high-temperature hexagonal caesium copper trichloride, under 1 GPa pressure by GGA-PBEsol -> electronic DOS in a window of about ±0.2 eV centered on the Fermi energy 0.831 states/eV per atom, DOS spin polarization near EF -89.60 %, maximum spin magnetic moment on a single atom 0.474 Bohr magnetons [observed: CsCuCl3 (P6122): ordered moment = 0.58 μB (for Cu, at 4.2 K, by neutron diffraction, on a single crystal)]
rhombohedral CuInS2 (copper indium disulfide) (space group No. 166) by GGA-PBE (remark: doubtful) -> electronic DOS in a window of about ±0.2 eV centered on the Fermi energy 0.374 states/eV per atom